- CaHg4S3Te2 in R3m, No. 160: PET-MAD-S 1.6 (machine-learned potential) average volume per atom 30.9 Å3/atom
- ZrPt2 in Immm, No. 71: HSEsol average volume per atom 16.9 Å3/atom
- CsNaAg2Te2 in P-3m1, No. 164: PBEsol average volume per atom 29.8 Å3/atom
- BeCdGe2Sb4 in I-4: PBEsol average volume per atom 27.9 Å3/atom
- MgY3C in Pm-3m, No. 221: r2SCAN average volume per atom 24.9 Å3/atom
- RbScC2S6 in R-3, No. 148: r2SCAN average volume per atom 25.2 Å3/atom
- KNa2VO4 in I-42m, No. 121, pressure: 2.5 GPa: PET-MAD-S 1.6 (machine-learned potential) average volume per atom 14.1 Å3/atom
- η-AuSn4 in Ccce, -1.6% biaxial strain in the (010) plane: r2SCAN+SOC average volume per atom 25.0 Å3/atom; vs observed: unstrained AuSn4 (Aea2): volume = 24.84 Å³/atom (diffraction)